Ca2BiScO6 (P21/c, monoclinic), silver interstitial
functional: the study of a defect (r²SCAN, against HSE06's band edges)
defect's formation energy in mid-gap, under the growth that favours it: 3.41 eV
mid-gap cost of interstitial Ag from its element: 3.41 eV

rhombohedral PdAl
functional: r2SCAN
net moment: 0.00 μB per atom

YSc5N6 (C2/m, monoclinic), neutral nitrogen vacancy
functional: r²SCAN with the RPA's correction
energy of a vacancy of N with the RPA's correction: 3.00 eV

ordered Mg0.4Zn0.6Se0.2S0.8 (I-4m2, tetragonal)
functional: r2SCAN
computed least direct gap: 2.96 eV

Sc11Mg9Ni4 (Cmmm)
functional: r²SCAN+rVV10
density: 3.20 g/cm³
energy above competing phases: 10 meV/atom
cohesive energy: 3.61 eV/atom
states at Fermi level: 0.94 per eV per atom

La2Rh3Ga (R-3m, rhombohedral), (11-23) surface
functional: r2SCAN
surface energy: 1.27 J/m²

LaRhBi2 (P4/nmm, tetragonal), (100) surface
functional: r²SCAN+rVV10
surface energy: 0.87 J/m²

ε-VO(PO4) (Cc)
functional: DD-r²SCANH
computed band gap: 4.17 eV

Zr2Cu2Ga3 (Cmcm, orthorhombic)
functional: r²SCAN+rVV10
net moment: 0.00 μB per atom

Sr3GaP3 (Cmce, orthorhombic)
functional: r2SCAN
energy of formation: -1.19 eV per atom

Nb3Be2B4 (C2/m, monoclinic)
functional: r2SCAN
density: 6.44 g/cm³
energy above competing phases: -8 meV/atom
cohesive energy: 6.48 eV/atom
states at Fermi level: 0.18 per eV per atom

Ca3SeO6 (R-3, rhombohedral)
functional: r2SCAN
net moment: 0.00 μB per atom

SmNb2N4 (Cmcm, orthorhombic)
functional: r2SCAN
shear modulus: 151 GPa
Young's modulus: 377 GPa

(SF3)(BF4) (Pnma)
functional: r²SCAN+rVV10
net moment: 0.00 μB per atom

Ca2Ga2O2Se3 (P-3m1, trigonal)
functional: PBE0
net moment: 0.00 μB per atom

ordered BeGe0.5Si0.5P2 (I-4, tetragonal), (100) surface
functional: learned potential, on a structure that it relaxed and DFT didn't
adsorption energy of O by a learned potential, on a structure that it relaxed and DFT didn't: -1.81 eV
adsorption energy of S by a learned potential, on a structure that it relaxed and DFT didn't: -2.08 eV
adsorption energy of OH by a learned potential, on a structure that it relaxed and DFT didn't: -1.84 eV
adsorption energy of SH by a learned potential, on a structure that it relaxed and DFT didn't: -1.61 eV

GdBr2Cl (C2/m, monoclinic)
functional: r²SCAN+rVV10
energy of formation: -2.26 eV per atom

AuSb15Si16Te48 (P1, triclinic), (001) surface
functional: r²SCAN+rVV10
surface energy: 0.14 J/m²

V4SiC3 (P63/mmc, hexagonal), (10-10) surface
functional: r2SCAN
work function: 4.19 eV

alpha-trizinc divanadate
functional: r2SCAN
bulk modulus: 131 GPa
measured: bulk modulus = 120 GPa (298 K, X-ray diffraction)

GdI3 (gadolinium triiodide) (C2/m, monoclinic)
functional: r²SCAN+rVV10
barrier to sliding: 1.29 meV/Å²

CaPbAl4O8 (Imm2, orthorhombic), (010) surface
functional: r2SCAN
surface energy: 1.43 J/m²

MgSnP2 (I-42d)
functional: evGW0 from r²SCAN
least direct gap by evGW0: 2.38 eV

PtSe (R-3m, rhombohedral), (0001) surface, sites: 1
functional: RPA, on RPBE's structures
adsorption energy of O in the RPA: 2.05 eV

Y3GaO6 (Cmc21, orthorhombic)
functional: DD-RSH-CAM
computed band gap by DD-RSH-CAM: 6.81 eV
measured: band gap = 5.49 eV (powder, UV-visible absorption)

TaPt12Sn3 (P4/mmm), (114) surface
functional: RPBE
adsorption energy of C by RPBE: 2.51 eV
adsorption energy of O by RPBE: -0.32 eV
adsorption energy of C less that of O by RPBE: 2.828 eV

Ba17Ca9SnO27 (P3m1)
functional: PBE0
volume: 18.5 Å³ per atom

Li13Ni9O22 (P-1, triclinic)
functional: r2SCAN
density: 4.53 g/cm³
energy above competing phases: 16 meV/atom
cohesive energy: 4.44 eV/atom
states at Fermi level: 0.12 per eV per atom

Ba5Co5O14 (P-3m1, trigonal), (10-10) surface
functional: r2SCAN
remark: on (10−10), next to Ba and O
energy of H2's fragments side by side in r2SCAN: 0.24 eV

AuScS2 (R-3m, rhombohedral)
functional: HSE06
net moment: 0.00 μB per atom

Tl2Cu2SnS4 (Fmm2, orthorhombic)
functional: r²SCAN+rVV10
density: 6.56 g/cm³
energy above competing phases: 34 meV/atom
cohesive energy: 3.60 eV/atom

TiCrAs2 (P-3m1, trigonal)
functional: r2SCAN
shear modulus: 71 GPa
Young's modulus: 173 GPa